Compound; Symmetry; Case; Functional; Remark; Result; lab value
AlBNAs; P-6m2; -; LDA; -; volume 14.8 A^3/atom; -
monoclinic InGaAs₂; Cm; ordered, space group Cm, 61% unlike pairs; r²SCAN; -; ΔE_f -0.41 eV per atom; -
monoclinic SiP; C2/m; -; rVV10; -; "shear modulus (VRH average) 25.63 GPa; Young's modulus (Voigt–Reuss–Hill average) 62.57 GPa"; -
TaS₂; -; 2D sheet, isotropic in-plane strain of +1.5%; PET-MAD-S 1.6 (machine-learned potential); without LO-TO splitting; highest optical phonon frequency at Γ 371 cm-1; -
trigonal ScLuO₃; P3m1; -; GGA-PBEsol; -; "C44 93.86 GPa; ν_VRH 0.394; longitudinal wave velocity of the polycrystalline aggregate 5.386 km/s; v_t (polycrystal) 2.255 km/s; θ_D^el 336.0 K"; -
orthorhombic K₂ZnO₂; Immm; -; GGA-PBEsol; -; volume 17.4 A^3/atom; -
cubic NbMnCoGa; F-43m; -; SevenNet-l3i5 (machine-learned potential); -; wavenumber of the lowest-lying optical phonon at the Brillouin zone centre (negative if imaginary) 40.64 cm-1; -
monoclinic GeSiN₂O; Cc; uniaxial [010] strain of +2%; rVV10; -; calculated E_gap 3.63 eV; -
PbSrZr2O6; Fm-3m; -; MACE-MPA-0 (machine-learned potential); -; bulk modulus B_0 159 GPa; -
rhombohedral InAlAsSb; R3m; -; MACE-MPA-0 (machine-learned potential); -; volume 29.3 A^3/atom; -
rhombohedral Hf₄ZrCN₄; R3m; -; LDA; -; electronic DOS in a window of about ±0.2 eV centered on the Fermi energy 0.313 states/eV per atom; -
trigonal CdZn₃S₂Se₂; P3m1; pressurized to 2 GPa; HSE06+D3(BJ)-ATM; -; calculated minimum direct band gap 1.820 eV; -
YLuO3; R32; +1% biaxial strain in the (11-20) plane; SevenNet-0 (machine-learned potential); -; volume 14.4 A^3/atom; -
orthorhombic PbTiO₃; Amm2; -; PBEsol+U; -; volume 12.3 A^3/atom; PbTiO3 (P4mm): volume = 12.68 Å³/atom (298 K, diffraction)
trigonal CoAg; P3m1; -; GGA-PBEsol; -; volume 13.7 A^3/atom; -
monoclinic In₂Al₃P₂As₃; Cm; -; HSE06@PBE; -; calculated minimum direct band gap 1.789 eV; -
hexagonal NaNbO₂; P6₃/mmc; -; SevenNet-0 (machine-learned potential); -; volume 11.3 A^3/atom; volume = 11.01 Å³/atom (diffraction)
Sc3In2N5; I4/mmm; +1.5% biaxial strain in the (001) plane; PET-MAD-S 1.6 (machine-learned potential); -; "energy relative to the unstrained structure 5.584 meV per atom; average in-plane normal stress (+ tensile, − compressive) 4.853 GPa"; -
rutile SnO₂; -; -; PBE+D3; -; volume 12.7 A^3/atom; volume = 11.97 Å³/atom (diffraction)
rhombohedral Ge₅Se₂Te₃; R-3m; pressurized to 1.5 GPa; r²SCAN; -; volume change -2.494 %; -
orthorhombic Pb₂ZrTiO₆; Amm2; ε_biax = -2.25% in the (001) plane; GGA-PBE; doubtful; direction-averaged hole mass m_h (harmonic mean) 0.640 m_0; -
orthorhombic BaCaZr₂O₆; Imm2; -2.25% axial strain along [100] at fixed cross-section; GGA-PBE; -; uniaxial stress (tension positive) -6.151 GPa; -
orthorhombic Fe₃Co₅; Pmm2; ε_biax = -0.8% in the (010) plane; GGA-PBEsol; doubtful; volume 10.0 A^3/atom; -
ZrSnSe₄; -; 2D sheet; SCAN; -; ΔE_f -0.86 eV per atom; -
fcc W; -; -; revTPSS; -; "electronic DOS in a window of about ±0.2 eV centered on the Fermi energy 1.258 states/eV per atom; mean magnitude of the group velocity on the Fermi surface 4.842 10⁵ m/s"; -
rhombohedral YScAl₂O₆; R3; -; GGA-PBEsol; -; electron effective mass m* 0.70 m_0; -
ZnCdGa4Se8; C2; -; r²SCAN+rVV10; -; electron effective mass m* 0.16 m_0; -
orthorhombic TiNbGe₂; Cmmm; pressurized to 5 GPa; LDA; -; "electronic DOS in a window of about ±0.2 eV centered on the Fermi energy 0.530 states/eV per atom; mean magnitude of the group velocity on the Fermi surface 4.236 10⁵ m/s"; -
cubic Zn₃As₂; Ia-3; ε_biax = +2% in the (001) plane; r²SCAN; -; "energy relative to the unstrained structure 3.941 meV per atom; average in-plane normal stress (+ tensile, − compressive) 1.734 GPa"; -
cubic BaSrTi₂O₆; Fm-3m; -; LDA; -; calculated E_gap 1.81 eV; Ba0.5Sr0.5TiO3 (alloy, Pm-3m): optical gap = 3.2 eV (film, spin-coated at 8000 rpm on Si(100), annealed 850 C, reflectance Tauc plot)
ReRu4Ir3; P3m1; -; GGA-PBEsol; -; electronic DOS in a window of about ±0.2 eV centered on the Fermi energy 0.756 states/eV per atom; -
orthorhombic AlB₂N₃; Cmcm; pressurized to 8 GPa; rev-vdW-DF2; -; calculated E_gap 2.28 eV; -